At the HSE06 level, Fe substituting for Sc in thortveitite (Sc2Si2O7) (space group C2/m) (1 in 8) shows a ΔE$_{sub}$ of 5.58 eV.
According to r2SCAN, the (010) surface of PdAgS4 (space group P2/c) (7.7 Å film) has a D(E) averaged from about 0.2 eV below to about 0.2 eV above E$_{F}$ of 0.537 states/eV per atom.
According to r2SCAN, a neutral Pd-on-Al antisite in Pt2Pd5Al (space group Pbam) (32-atom cell, from the pure elements) has a defect formation enthalpy ΔH$_{f}$ of 2.63 eV.
According to LDA, a neutral $\mathrm{Sb_{Te}}$ center (site 2 of 3) in SbGaTe$_{3}$ (space group P$\bar{1}$) (30-atom simulation cell, with respect to the elemental phases) (remark: doubtful: it includes the strain energy of another functional's geometry) has a defect formation enthalpy ΔH$_{f}$ of 0.82 eV.
According to rVV10, Te2Se (space group R3m) (remark: doubtful) has a reciprocal of the direction-averaged inverse hole effective mass of 0.282 m_0.
According to HSEsol, an atomically thin sheet of ordered WSe$_{0.5}$Te$_{1.5}$ (space group Cm) (1-layer) has a calculated minimum direct band gap of 1.584 eV.
At the r2SCAN level, a $\mathrm{Au_{Ge}}$ center in pyrochlore In$_{2}$Ge$_{2}$O$_{7}$ (1/8 substitution) shows a unit-cell edge length a of 9.804 angstrom, an avg. dopant–NN distance (6 neighbors) of 2.074 angstrom and a volume change per atom of 2.010 %.
At the PBEsol+D3 level, Sr substituting for Na (site 1 of 2) in KNa2SbCl6 (space group R3) (1 in 8) (remark: doubtful: it includes the strain energy of another functional's geometry) shows a ΔE$_{sub}$ of -0.85 eV.
According to WC, a $\mathrm{Hg_{In}}$ center in Ca$_{2}$Au$_{3}$InAl$_{4}$ (space group P$\bar{4}$m2) (1/4 substitution) (remark: doubtful: it includes the strain energy of another functional's geometry) has a ΔE$_{sub}$ of -0.54 eV.
According to MACE-MPA-0 (machine-learned potential), a neutral Al-on-Co antisite (next to 7 Al and 1 Ti) in TiCo6Al5 (space group Cmmm) (36-atom cell, from the pure elements) has a defect formation enthalpy ΔH$_{f}$ of 1.60 eV.
At the DD-PBE0 level, β-FeSi$_{2}$ shows a calculated max. energy gap near E$_{F}$ of 1.035 eV and a calculated energy gap between occupied and unoccupied states of 1.035 eV. In the lab, it shows a band gap of 0.87 eV (direct, optical absorption).
At the r2SCAN level, Hf$_{8}$C$_{2}$N$_{3}$ (space group C2/m) shows a unit-cell edge length a of 10.56 angstrom, a lattice constant b of 6.465 angstrom and a unit-cell parameter c of 5.547 angstrom.
At the BEEF-vdW level, a neutral $\mathrm{Zr_{In}}$ center (next to 6 In, 4 Ti and 2 Zr) in ZrTi$_{2}$In$_{5}$ (space group I4/mmm) (32-atom simulation cell, with respect to the elemental phases) (remark: doubtful: it includes the strain energy of another functional's geometry) shows a defect formation enthalpy ΔH$_{f}$ of 0.30 eV.
At the PBEsol level, the (001) surface plane of Ti$_{2}$VCN$_{2}$ (space group I4/mmm) (12.7 Å thin film) shows a surface energy of 1.16 J/m2.
At the SOGGA level, Zr2Ta3Ge4 (space group P21/c) shows a D(E) averaged from about 0.4 eV below to about 0.4 eV above E$_{F}$ of 0.376 states/eV per atom.
At the PBEsol level, Nb5Ir7 (space group Pmm2) shows a D(E) averaged from about 0.4 eV below to about 0.4 eV above E$_{F}$ of 0.803 states/eV per atom.
According to r2SCAN, a neutral $\mathrm{P_{Al}}$ center (next to 4 P) in InAl$_{3}$P$_{2}$As$_{2}$ (space group P3m1) (32-atom simulation cell, with respect to the elemental phases) has a defect formation enthalpy ΔH$_{f}$ of 3.12 eV.
According to LDA, the (110) surface of Ti2FeIn (space group P4/mmm) (4.1 Å film) has a D(E) averaged from about 0.2 eV below to about 0.2 eV above E$_{F}$ of 1.054 states/eV per atom.
According to HSE12, the (001) surface plane of RhGa$_{4}$ (space group P$\bar{4}$2$_{1}$c) (9.7 Å thin film) (remark: doubtful: it includes the strain energy of another functional's geometry) has a surface energy of 1.17 J/m2.
At the r2SCAN level, LaTaO$_{4}$ (space group C2/c) shows a V/N of 13.8 Å³ per atom. As measured, LaTaO4 (Cmc21) has a volume of 13.72 Å³/atom (diffraction).
At the HISS+SOC level, the (101) surface plane of Ca$_{3}$W$_{2}$N$_{6}$ (space group I4/mmm) (3.8 Å thin film) (remark: doubtful: this k-mesh is coarse for a metal) shows a conduction band minimum below the vacuum level of 2.09 eV.
At the PBEsol level, a $\mathrm{Sc_{W}}$ center in WRh$_{3}$ (space group P6$_{3}$/mmc) (1/6 substitution) shows a D(E) averaged from about 0.4 eV below to about 0.4 eV above E$_{F}$ of 0.658 states/eV per atom.
According to vdW-DF2, the (110) surface of AuSbTe (space group C2/c) (8.4 Å film) has a conduction band minimum below the vacuum level of 4.53 eV.
According to r2SCAN, HfZr3Fe4Cu2 (space group P1) has a mass density of 8.703 g/cm^3, an average nearest-neighbor distance of 2.395 angstrom, a unit-cell edge length a of 4.927 angstrom, a lattice constant b of 5.050 angstrom, a unit-cell parameter c of 7.348 angstrom and a mean Zr–neighbor distance (15 nearest neighbors) of 2.972 angstrom.
At the DD-r2SCANH level, PH$_{4}$I (space group P4/nmm) shows a calculated max. energy gap near E$_{F}$ of 5.789 eV and a calculated energy gap between occupied and unoccupied states of 5.789 eV.
At the PBEsol level, a neutral $\mathrm{V_{Sb}}$ center (site 1 of 2) in ordered AlP$_{0.625}$Sb$_{0.375}$ (space group Amm2) (32 atoms per supercell) shows a total magnetic moment per cell of 0.925 μB and a highest spin moment of any atom of 0.108 μB.
According to r2SCAN, MgHfSb (space group Fmmm) has an elastic Debye temperature θ$_{D}$ of 269.2 K.
At the HSE06 level, the (100) surface plane of Ti$_{4}$N$_{3}$ (space group I4/mmm) (4.2 Å thin film) (remark: doubtful: it includes the strain energy of another functional's geometry) shows a surface energy of 1.63 J/m2.
According to rVV10, Sn$_{2}$O$_{3}$ (space group C2/m) has an electron band mass of 0.34 m_0.
According to LDA, NbW$_{2}$S$_{5}$Te (space group Cm) has a D(E) averaged from about 0.2 eV below to about 0.2 eV above E$_{F}$ of 0.364 states/eV per atom.
At the r2SCAN level, a $\mathrm{Au_{Mg}}$ center in antifluorite Mg$_{2}$Pb (1/16 substitution) shows a D(E) averaged from about 0.4 eV below to about 0.4 eV above E$_{F}$ of 0.157 states/eV per atom.
According to PET-OMat-S+D3(BJ) (machine-learned potential), ordered GaTe$_{0.5}$Se$_{0.5}$ (space group Pnma) has a Voigt–Reuss–Hill shear modulus of 16.55 GPa, a Hill-averaged Young's modulus of 41.63 GPa and a Hill-averaged Poisson ratio of 0.258.